CsTlGeBr4 in I4mm by r²SCAN+rVV10 -> volume 35.9 Å³ per atom
AuSn4As3 in R3m by r²SCAN+rVV10 -> volume 30.2 Å³ per atom
tetragonal AgLi in I4$_{1}$/amd by r2SCAN -> volume 16.4 Å³ per atom [expt.: AgLi (Pm-3m): volume 15.90 Å³/atom (diffraction)]
tetragonal Ca$_{2}$Ge$_{4}$MgPt$_{3}$ in P-4m2 by r2SCAN -> volume 19.2 Å³ per atom
cubic CuGaMn$_{4}$Se$_{8}$ in F-43m by r2SCAN -> volume 21.3 Å³ per atom
rhombohedral Br$_{6}$InU in R-3 by r²SCAN+U -> volume 37.4 Å³ per atom
orthorhombic GaSc$_{2}$Si in Amm2 by r2SCAN -> volume 19.0 Å³ per atom
tetragonal AlAu$_{3}$Ca$_{2}$Zn$_{4}$ in P-4m2 by r2SCAN -> volume 19.5 Å³ per atom
monoclinic Ag$_{4}$AlGa$_{5}$ in P2/m by r2SCAN -> volume 17.2 Å³ per atom
SnY2As in No. 166 by r²SCAN+rVV10 -> volume 26.8 Å³ per atom
orthorhombic AsFe$_{2}$NY in Cmcm by r2SCAN -> volume 14.1 Å³ per atom
orthorhombic titanium monosilicide in Cmcm by r2SCAN -> volume 14.8 Å³ per atom
hexagonal Co$_{2}$SbTe$_{2}$ in P6$_{3}$/mmc by r²SCAN+rVV10 -> volume 20.2 Å³ per atom
ScHfCu4 in F-43m by r2SCAN -> volume 14.7 Å³ per atom
orthorhombic S$_{4}$Yb$_{2}$Zn in Pnma by r2SCAN -> volume 23.2 Å³ per atom
LiAgHfCl6 in P-31c by r2SCAN -> volume 23.5 Å³ per atom
tetragonal AgPd$_{14}$V in P4/mmm by r2SCAN -> volume 14.9 Å³ per atom
trigonal PdSr$_{2}$Zn$_{6}$ in P-3m1 by r2SCAN -> volume 19.8 Å³ per atom
monoclinic Co$_{5}$RuTe$_{12}$ in C2/m by r²SCAN+rVV10 -> volume 23.3 Å³ per atom
NiPt2Zn in I4/mmm by r2SCAN -> volume 13.7 Å³ per atom
orthorhombic CsMgS$_{3}$Tm in Cmcm by r²SCAN+rVV10 -> volume 27.2 Å³ per atom
monoclinic Ag$_{2}$Ba$_{6}$S in P2$_{1}$/c by r2SCAN -> volume 45.9 Å³ per atom
orthorhombic CaCu$_{4}$La in Immm by r2SCAN -> volume 20.1 Å³ per atom
triclinic C$_{10}$H$_{18}$N$_{2}$O$_{2}$ in P-1 by r²SCAN+rVV10 -> volume 8.5 Å³ per atom